Simulation summary

formula	space group	theory	V/N [Å³ per atom]	lab value
CuCrS2	P-3m1	r²SCAN	15.1	CuCrS2 (R3m): volume 16.35 Å³/atom (diffraction)